Simulation summary

1. (110) ZrTiO4 surface (space group I4_1md), 4.7 Å film: DFT-HSE06 calculated minimum direct band gap 5.466 eV [expt.: bulk ZrTiO4 (alloy, Pbcn): band gap 3.65 eV (diffuse reflectance at room temperature)]
2. LaY4P5 (space group Immm): EV93 mean density of states in a window of roughly ±0.2 eV centred on E_F 0.071 states/eV per atom
3. Co3NiSe7S (space group Cm): DFT-r2SCAN mean density of states in a window of roughly ±0.4 eV centred on E_F 0.512 states/eV per atom
4. ScPdGa5 (space group P4/mmm), neutral Pd vacancy, 28-atom cell: DFT-PBEsol mean density of states in a window of roughly ±0.4 eV centred on E_F 0.348 states/eV per atom
5. In3Ga5Sb8 (space group Pmm2), neutral point defect Ga(In) (site 3 of 3), 32-atom cell, from the pure elements: DFT (LDA) (remark: doubtful: it includes the strain energy of another functional's geometry) energy of formation 0.0 eV
6. (110) ScAgZn2 surface (space group Fm-3m), 4.5 Å film: r2SCAN+SOC work function 4.1 eV
7. AuBi, thin film exposing the (110) face, about 10 Å thick, with Ag for the outermost Au: DFT-PBEsol work function 4.3 eV
8. Chevrel-phase Mo3S4, point defect F(S) (4-fold site), 1 in 16: optB88-vdW calculated largest E_g near the Fermi energy 0.436 eV, calculated energy of the lowest unoccupied state relative to the highest occupied state 0.000 eV [expt.: undoped Mo3S4 (Mo6PbS8 type, R-3): band gap 0 eV (a metal, no gap)]